Calculated properties

Task: estimate the DFT-PBEsol result for a sheet of SnSc2Te4.
Answer: lowest Γ-point phonon frequency excluding acoustic modes (imaginary reported as negative) 37.43 cm^-1

Task: estimate the DFT-PBEsol result for hexagonal NbC (space group P-6m2, No. 187).
Answer: ρ × λ (directional average) 6.970 10⁻¹⁶ Ω m², (ρλ)_ab 6.539 10⁻¹⁶ Ω m², ρ × λ parallel to the c axis 8.028 10⁻¹⁶ Ω m², ν_VRH 0.336, v_L (polycrystal) 7.467 km/s and v_t (polycrystal) 3.709 km/s
When NbC (Fm-3m) is measured, the Poisson's ratio is 0.227.

Q: What does optB86b-vdW give for orthorhombic MgCd2SnO4 (space group Amm2, No. 38) (under uniaxial strain of +2% in the [010] direction)?
A: The m_h* (harmonic average over directions) is 0.709 m0.

Q: What does DFT-PBE give for Al2O3 (space group R3m) (-0.75% uniaxial strain along [11-20])?
A: The cell volume per atom is 9.3 Å³/atom.
When unstrained Al2O3 (R-3c) is measured, the volume is 8.47 Å³/atom (diffraction).

Task: estimate the DFT (LDA) result for trigonal GeSi5C6 (space group P31m, No. 157) (-0.5% isotropic strain within the (10-10) plane).
Answer: m_h* (harmonic average over directions) 0.720 m0, strain energy E_s 0.921 meV per atom and mean in-plane stress σ_∥ (positive = tensile) -2.884 GPa

Q: What does DFT (LDA) give for a sheet of GaTe?
A: The electron affinity is 3.76 eV.

Q: What does DFT-r2SCAN give for cubic Be2C (space group Fm-3m, No. 225) (under uniaxial strain of -1.5% in the [111] direction)?
A: The CBM effective mass is 0.29 m0.

Q: What does HSE06@PBE give for monoclinic ZrO2 (space group P21/c)?
A: The calculated E_g is 5.54 eV.
When ZrO2 (P21/c) is measured, the band gap is 5.5 eV.

Q: What does DFT-PBEsol give for hexagonal CsLiS (space group P63/mmc, No. 194) (remark: without LO-TO splitting)?
A: The ω_max(Γ) is 355 cm^-1.

Task: estimate the LAK result for trigonal GeSi2C3 (space group P3m1, No. 156).
Answer: formation energy per atom 0.12 eV per atom

Task: estimate the DFT-PBE result for monoclinic HfZr2CN2 (space group C2, No. 5) (under uniaxial strain of +1.2% in the [010] direction).
Answer: cell volume per atom 12.4 Å³/atom

Task: estimate the MACE-MPA-0 (machine-learned potential) result for PbTiO3 (space group Amm2).
Answer: cell volume per atom 13.1 Å³/atom
In experiments on PbTiO3 (P4mm), the volume is 12.63 Å³/atom (diffraction).